Computed values

Cu₂InAlTe₄ (space group No. 82) (+2.4% [110] uniaxial strain) was studied in optB88-vdW, where its calculated minimum direct band gap equals 0.352 eV.
MgGeN₂ (space group No. 156) (+1% equibiaxial strain in (0001), other strain components zero) was studied in GW (G0W0@PBE), where its calculated minimum direct band gap equals 1.097 eV. In the lab, MgGeN2 (Pna21) shows a band gap of 4.28 eV (film, optical transmittance).
Within PBEsol, Sc3GaN4 (space group Pmmm) is found to have a calculated minimum direct band gap of 0.406 eV.
AlP (space group F-43m) (on the lattice of AlAs) was studied in HSE06@PBE, where its calculated minimum direct band gap equals 3.139 eV. Experiment gives unstrained AlP (cubic, F-43m) a smallest direct gap of 3.6 eV (4.2 K, at Γ point).